Computed values

formula  symmetry  system  experiment  theory  result
Ir2B3  C2/m, monoclinic  -  -  DFT-PBE  a-axis length 10.46 Å; cell length b 3.139 Å; c-axis length 6.191 Å; ρ_calc 13.63 g cm⁻³; ⟨dNN⟩ 2.011 Å; lattice parameter β (conventional cell) 90.40 deg
Nb3TiN4  P-6m2, hexagonal  C substitutional on N (CN) (next to 6 Nb), 6.25% C-doped  -  DFT-PBE  a-axis length 2.955 Å; c-axis length 11.32 Å; avg. dopant–NN distance (6 neighbors) 2.229 Å; relative change in mean atomic volume 0.323 %
VO  R-3m  -  -  DFT-PBE  a-axis length 3.192 Å; c-axis length 6.535 Å
marcasite-type RuP2  Pnnm  -  a = 5.117, b = 5.891, c = 2.871 Å (diffraction, on the paper's own axes)  DFT-PBE  a-axis length 5.141 Å; cell length b 5.922 Å; c-axis length 2.899 Å
tetragonal CsPb2Br5  I4/mcm  K substituting for Cs, 1 in 4  -  DFT-PBE  a-axis length 8.583 Å; c-axis length 15.83 Å; avg. dopant–NN distance (10 neighbors) 3.756 Å; relative change in mean atomic volume -1.886 %
ordered Sn0.5Si0.5O2  Cmmm, orthorhombic  N substitutional on O (NO) (4-fold site), 3.12% N doping, +3% biaxial strain in the (010) plane ({110} in the parent tetragonal cell)  -  DFT-PBE  a-axis length 6.481 Å; cell length b 6.519 Å; c-axis length 3.067 Å; avg. dopant–NN distance (4 neighbors) 2.081 Å; relative change in mean atomic volume 0.192 %
NbMo3S8  P-6m2  -  -  PBE+D3(BJ)  a-axis length 3.186 Å; c-axis length 23.97 Å
Ba3Ac  P63/mmc, hexagonal  -  -  DFT-r2SCAN  a-axis length 8.734 Å; c-axis length 7.025 Å
In2Al3As5  R3m  Te substituting for As (site 3 of 5), 6.67% Te  -  DFT (LDA)  a-axis length 4.142 Å; c-axis length 50.33 Å; avg. dopant–NN distance (4 neighbors) 2.716 Å; relative change in mean atomic volume 2.124 %
Ge3Si2C  P3m1, trigonal  -  -  DFT-PBEsol  a-axis length 3.716 Å; c-axis length 9.149 Å
Ti3InN4  Pm-3m, cubic  S substitutional on N (SN) (next to 6 Ti), site fraction 1/16  -  DFT-PBEsol  a-axis length 4.389 Å; avg. dopant–NN distance (6 neighbors) 2.434 Å; relative change in mean atomic volume 3.597 %
SnGe4STe4  R3m  Br substituting for Te (site 2 of 4), 25% Br  -  r2SCAN+rVV10  a-axis length 4.249 Å; c-axis length 50.13 Å; avg. dopant–NN distance (3 neighbors) 2.989 Å; relative change in mean atomic volume -2.462 %
TaMoSe2Te2  P3m1  In substituting for Mo, 1 in 4  -  rev-vdW-DF2  a-axis length 3.560 Å; c-axis length 13.38 Å; avg. dopant–NN distance (6 neighbors) 2.850 Å; relative change in mean atomic volume 3.074 %
Ba3NBi  Pm-3m, cubic  -  -  DFT-r2SCAN  a-axis length 5.543 Å; ρ_calc 6.190 g cm⁻³; ⟨dNN⟩ 3.001 Å; average distance from Bi to its 12 nearest neighbors 3.920 Å
B3N2P  P3m1, trigonal  -  -  DFT-r2SCAN  a-axis length 2.786 Å; c-axis length 6.912 Å
AgI  I4/mmm  under -0.8% of biaxial strain in the (001) plane  -  DFT-PBEsol  a-axis length 4.198 Å; c-axis length 6.028 Å